Calculated properties

At the r2SCAN level, the (001) surface of SrSi2 in P4132 (6.5 Å film) shows a workfunction of 3.4 eV. At the PBEsol+D3(BJ) level, monoclinic AgCu₄Al₅(010) in Cm (film 4.1 angstroms in thickness) shows a workfunction of 4.6 eV. At the PBE level, rhombohedral PdPtTe₂(112̄0) in R3m (film 6.0 angstroms in thickness) shows a workfunction of 4.8 eV. According to WC, hexagonal Mn₂SbBi(112̄0) in P6̄m2 (film 4.2 angstroms in thickness) has a workfunction of 4.4 eV. At the PBE level, a film with its surfaces parallel to the (001) planes of W₂Mo₅ (roughly 10 Å in thickness, a {411} face of the cubic parent, outermost molybdenum substituted with niobium) shows a workfunction of 3.4 eV. According to PBE, a film with its surfaces parallel to the (110) planes of PdNi₃ (roughly 8 Å in thickness, a {111} face of the cubic parent, outermost palladium substituted with gold) has a workfunction of 5.2 eV. At the rVV10 level, a film with its surfaces parallel to the (0001) planes of Ni₂In₃ (roughly 11 Å in thickness, outermost In sites occupied by Al) shows a workfunction of 4.5 eV. At the vdW-DF-cx level, the (010) surface of W3MoSi8 in Cmmm (3.9 Å film) shows a workfunction of 4.5 eV. At the revPBE level, tetragonal niobium phosphide(110) in I4₁md (film 7.0 angstroms in thickness) shows a workfunction of 3.8 eV. At the PBEsol level, orthorhombic ordered W₀.₅Mo₀.₅(100) in Cmmm (film 4.7 angstroms in thickness) shows a workfunction of 4.2 eV. At the revPBE level, the (10-10) surface of TaW2 in P-3m1 (7.9 Å film) shows a workfunction of 4.1 eV. At the r2SCAN level, hexagonal TiPdGe(101̄0) in P6̄2m (film 13.2 angstroms in thickness) shows a workfunction of 4.4 eV. At the PBEsol level, a (001) film of CuAuSn (about 13 Å thick) shows a workfunction of 4.6 eV. According to WC, t-tellurium(0001) (film 8.0 angstroms in thickness) has a workfunction of 4.5 eV. In the lab, Te (P3121) shows a work function of 4.7 eV (contact potential). According to PBE, a neutral missing Sn atom (v_Sn) in a sheet of CdSnCl₆ (32-atom supercell) has a workfunction of 6.7 eV. According to PBE, orthorhombic TaWGe₂Si₂(010) in Amm2 (film 7.0 angstroms in thickness) has a workfunction of 4.2 eV. At the PBE level, MnP-type nickel germanide(010) (film 7.0 angstroms in thickness) shows a workfunction of 4.5 eV. According to r2SCAN, tetragonal Ti₂CoAl₃(110) in P4mm (film 6.1 angstroms in thickness) has a workfunction of 4.2 eV. According to LDA, delta-tungsten mononitride(112̄0) in P6̄m2 (film 8.5 angstroms in thickness) has a workfunction of 4.6 eV. In experiments on WN (phase not stated), the work function is 5 eV (capacitor top electrode material). At the PBEsol level, tetragonal WGeSi(100) in I4mm (film 8.1 angstroms in thickness) shows a workfunction of 4.9 eV. According to r2SCAN, an atomically thin sheet of PdTa₂S₃Se₃ (remark: doubtful) has a workfunction of 5.4 eV. According to r2SCAN, a (100) film of IrCoGeSi (about 14 Å thick (on the ordered crystal's own axes), with Pd for the outermost Ge) (remark: doubtful) has a workfunction of 4.6 eV. At the PBE level, orthorhombic TiMo(010) in Cmmm (film 4.7 angstroms in thickness) shows a workfunction of 4.6 eV. At the PBE level, the (110) surface of ScTaFeCo in P4mm (6.5 Å film) shows a workfunction of 4.1 eV. According to PBEsol, the (010) surface of FeNiB2 in Pmn21 (10.2 Å film) (remark: doubtful) has a workfunction of 4.5 eV. According to PBEsol, tetragonal LaIrP(110) in I4₁md (film 5.8 angstroms in thickness) has a workfunction of 3.3 eV. At the PBEsol level, orthorhombic Zr₂NbCN₂(010) in Imm2 (film 9.1 angstroms in thickness) shows a workfunction of 2.8 eV. According to PBE, trigonal NbTiN₂(112̄0) in P3m1 (film 9.6 angstroms in thickness) has a workfunction of 3.5 eV. According to LDA, an atomically thin sheet of monoclinic CoNiBr₄ in C2/m (layer number N = 1) has a workfunction of 5.5 eV. According to PBEsol, the (110) surface of Pt in Fm-3m (4.2 Å film) has a workfunction of 5.4 eV. As measured, the (110) surface of Pt (Fm-3m) has a work function of 5.4 eV ((110) face). At the PBEsol+D3 level, a neutral Te-on-Sb antisite (site 1 of 4) in a sheet of Sb4S3SeTe2 (20-atom cell) (remark: doubtful) shows a workfunction of 4.5 eV. At the LDA level, the (100) surface of FeB-type HfSi in Pnma (13.7 Å film) shows a workfunction of 3.1 eV.